## Ru, (0001) film, about 8 Å thick, with Co for the outermost Ru
vdW-DF results
WF: 4.25 eV

## FeB-type titanium monosilicide(100) surface (Pnma), t_film = 9.6 Å
PBEsol results
WF: 2.69 eV

## NiCu4(001) surface (C2/m), t_film = 16.3 Å
PBE results
WF: 4.42 eV

## bcc iron(111) surface, t_film = 14.6 Å
PBEsol results
WF: 4.04 eV
measured: work function 4.81 eV (bcc, single crystal, (111) face, photoemission)

## Zr2Al(101) surface (I4/mcm), t_film = 12.7 Å
PBE results
WF: 3.64 eV

## PdNb2S6, sheet
r2SCAN results
WF: 5.73 eV

## Pt2Cu3(10-11) surface (R-3m), t_film = 6.9 Å
PBEsol results
WF: 5.15 eV

## hafnium ditelluride(001) surface (Fd-3m), t_film = 8.4 Å
PBEsol results
WF: 5.00 eV

## TaN, (11-20) film, about 7 Å thick, with V for the outermost Ta
RPBE results
WF: 3.85 eV

## PtNiGeSi(010) surface (P21/m), t_film = 7.1 Å
r2SCAN+rVV10 results
WF: 4.88 eV

## VRuN(100) surface (I-4m2), t_film = 10.1 Å
r2SCAN results
WF: 4.18 eV

## VNi2, (001) film, approx. thickness 8 Å, Pt instead of the outermost Ni
PBE results
WF: 5.08 eV

## TaNbN(11-20) surface (P3m1), t_film = 6.2 Å
AM05 results
WF: 3.05 eV

## Cu2SeBr (R3m), (11-20) surface, 5.8 Å film
PBE+D3 results
WF: 5.63 eV

## Sr2AuC, (001) film, approx. thickness 10 Å, Hg instead of the outermost Au
PBE results
WF: 2.81 eV

## Al (Fm-3m), (111) surface, 11.6 Å film
PBEsol results
WF: 4.18 eV
measured: work function 4.25 eV (fcc, (111) face)